Simulation summary

Calculations on MgSO4 [Cmcm] with r2SCAN yield an a-axis length of 5.171 Å, a b-axis length of 7.875 Å, a c of 6.426 Å, a crystal density of 3.055 g cm⁻³, an average nearest-neighbor distance of 1.558 Å and a smallest first-neighbour distance of magnesium of 2.003 Å. Experimentally, it has a = 5.175, b = 7.876, c = 6.495 Å (300 K, diffraction, on the paper's own axes) and a density of 2.93 g/cm³.
Calculations on 2H-SnS2 [P-3m1] (-2% uniaxial strain along [11-20]) with PBE+D3(BJ) yield an a-axis length of 3.665 Å, a c of 5.838 Å, a crystal density of 4.526 g cm⁻³, an average nearest-neighbor distance of 2.569 Å, a smallest first-neighbour distance of tin of 2.569 Å and a maximum first-shell bond length around tin of 2.594 Å. In the lab, unstrained SnS2 (CdI2 type (C6), P-3m1) shows a = 3.645 Å. In the lab, unstrained SnS2 (P-3m1) shows a density of 4.5 g/cm³ (288 to 298 K).
Calculations on Zn₂Cd₄S₅Te [P3m1, trigonal] (at 1 GPa) with PBE yield an a-axis length of 4.140 Å, a c of 20.29 Å, a crystal density of 4.786 g cm⁻³, an average nearest-neighbor distance of 2.473 Å, a smallest first-neighbour distance of zinc of 2.327 Å and a maximum first-shell bond length around zinc of 2.598 Å.
With PBEsol, we obtain for WRuSi [P-62m] an a-axis length of 6.120 Å, a c of 3.834 Å, a crystal density of 12.54 g cm⁻³ and an average nearest-neighbor distance of 2.430 Å.
With PBE, we obtain for MnNbZr [Imma, orthorhombic] (+0.8% uniaxial strain along [001]) an a-axis length of 5.282 Å, a b-axis length of 5.504 Å, a c of 7.149 Å, a crystal density of 7.640 g cm⁻³, an average nearest-neighbor distance of 2.719 Å and a smallest first-neighbour distance of niobium of 2.614 Å.
Calculations on ZrGe₂ [Cmcm, orthorhombic] (+2.4% uniaxial strain along [100]) with PBEsol yield an a-axis length of 3.883 Å, a b-axis length of 14.78 Å, a c of 3.743 Å, a crystal density of 7.310 g cm⁻³, an average nearest-neighbor distance of 2.688 Å and a smallest first-neighbour distance of zirconium of 2.771 Å. Experiment gives ZrGe2 (Cmcm) a = 3.789, b = 14.975, c = 3.761 Å (cell quoted from the structure determination in Acta Cryst. 10, on the paper's own axes).
Calculations on NbTiBa₂Se₆ [P-3m1, trigonal] with PBEsol yield an a-axis length of 7.018 Å, a c of 5.871 Å, a crystal density of 5.897 g cm⁻³ and an average nearest-neighbor distance of 2.750 Å.
Calculations on Sn₂NaAs₂ [R-3m, rhombohedral] with PBEsol yield an a-axis length of 4.004 Å, a c of 27.52 Å, a crystal density of 5.350 g cm⁻³, an average nearest-neighbor distance of 2.764 Å, a smallest first-neighbour distance of sodium of 3.076 Å and a maximum first-shell bond length around sodium of 3.076 Å. Experiment gives it a = 4.004, c = 27.594 Å (trigonal layered, SnAs bilayers, hexagonal setting, powder XRD).
With PBEsol, we obtain for Ni₂AsSb [P-6m2, hexagonal] (at 6 GPa) an a-axis length of 3.713 Å, a c of 4.961 Å, a crystal density of 8.803 g cm⁻³, an average nearest-neighbor distance of 2.424 Å, a smallest first-neighbour distance of nickel of 2.372 Å and a maximum first-shell bond length around nickel of 2.589 Å.
With PBEsol, we obtain for rock-salt InAs [Fm-3m] an a-axis length of 5.654 Å, a crystal density of 6.971 g cm⁻³, an average nearest-neighbor distance of 2.827 Å, a smallest first-neighbour distance of indium of 2.827 Å and a maximum first-shell bond length around indium of 2.827 Å. In the lab, InAs (F-43m) shows a density of 5.66 g/cm³ (given as specific gravity).
Calculations on Cd4SSeTe2 [Pm] (at 1 GPa) with PBEsol yield an a-axis length of 7.155 Å, a b-axis length of 4.369 Å, a c of 7.555 Å, a crystal density of 5.736 g cm⁻³, an average nearest-neighbor distance of 2.607 Å and a smallest first-neighbour distance of sulfur of 2.505 Å.
With r2SCAN, we obtain for Ti₇HfSi₈ [Pm, monoclinic] (+1% uniaxial strain along [010]) an a-axis length of 8.214 Å, a b-axis length of 3.688 Å, a c of 8.253 Å, a crystal density of 5.074 g cm⁻³, an average nearest-neighbor distance of 2.494 Å and a smallest first-neighbour distance of hafnium of 2.626 Å.
Calculations on ZrMo5N6 [C2/m] (+0.8% biaxial strain in the (001) plane) with r2SCAN yield an a-axis length of 15.11 Å, a b-axis length of 2.927 Å, a c of 5.698 Å, a crystal density of 8.637 g cm⁻³, an average nearest-neighbor distance of 2.169 Å and a smallest first-neighbour distance of nitrogen of 2.148 Å.
Calculations on PtCs₂Cl₃F₃ [Fmm2, orthorhombic] with r2SCAN (remark: doubtful) yield an a-axis length of 9.217 Å.
With PBE, we obtain for In₂Ni₂Nd₅Mg₂ [Pbam, orthorhombic] an a-axis length of 8.208 Å, a b-axis length of 18.64 Å and a c of 3.713 Å.
With rev-vdW-DF2, we obtain for Zr₂SeTe₃ [P3m1, trigonal] (+1% biaxial strain in the (0001) plane) an a-axis length of 3.892 Å, a crystal density of 6.040 g cm⁻³, an average nearest-neighbor distance of 2.859 Å, a smallest first-neighbour distance of zirconium of 2.720 Å and a maximum first-shell bond length around zirconium of 2.963 Å.
With r2SCAN, we obtain for KFeSe2 [C2/c] (+2% biaxial strain in the (001) plane) an a-axis length of 7.511 Å, a b-axis length of 12.01 Å, a c of 5.643 Å, a crystal density of 3.611 g cm⁻³, an average nearest-neighbor distance of 2.622 Å and a smallest first-neighbour distance of selenium of 2.359 Å.
With PBE, we obtain for cubic SrSnO3 [Pm-3m] (at 5 GPa) (remark: doubtful) an a-axis length of 4.063 Å.
With PBEsol, we obtain for Ni₂Co₃Si₁₀ [Immm, orthorhombic] an a-axis length of 3.764 Å, a b-axis length of 5.333 Å, a c of 18.84 Å, a crystal density of 5.049 g cm⁻³, an average nearest-neighbor distance of 2.295 Å and a smallest first-neighbour distance of cobalt of 2.288 Å.
Calculations on Ti₂ZrHfO₈ [I-4, tetragonal] (+1.5% biaxial strain in the (001) plane) with PBE yield an a-axis length of 5.059 Å, a c of 10.41 Å, a crystal density of 6.150 g cm⁻³, an average nearest-neighbor distance of 1.921 Å, a smallest first-neighbour distance of hafnium of 2.172 Å and a maximum first-shell bond length around hafnium of 2.257 Å.
Calculations on Ba2NiAlF9 [P21] with PBE+U yield an a-axis length of 5.644 Å, a b-axis length of 7.419 Å, a c of 8.989 Å and a ∠(a, c) of the conventional cell of 91.10 degrees.
With PBE+U, we obtain for Pb2CoWO6 [C2/m] an a-axis length of 9.849 Å, a b-axis length of 5.728 Å, a c of 5.788 Å and a ∠(a, c) of the conventional cell of 125.7 degrees. Experiment gives it b = 5.678 Å (250 K, neutron powder diffraction, on the paper's own axes).
With PBE, we obtain for Ni₂SmSi [Pnma, orthorhombic] an a-axis length of 7.164 Å, a b-axis length of 6.347 Å and a c of 5.552 Å.
With PBE+U, we obtain for FeEu₂C₄ [Ibam, orthorhombic] an a-axis length of 7.726 Å, a b-axis length of 10.72 Å and a c of 5.195 Å.